First-principles data

With PBEsol, we obtain for La2NiGa10 [I4/mmm] (+3% biaxial strain in the (100) plane, other dimensions held) an electronic density of states near the Fermi level (within about 0.4 eV) of 0.299 states/eV per atom and an average in-plane stress (tensile positive) of 4.604 GPa.
In experiments on ClCu (F-43m), the band gap is 3.4 eV (4 K). Calculations on gamma-ClCu with GFN1-xTB (tight binding) yield a calculated band gap of 1.76 eV.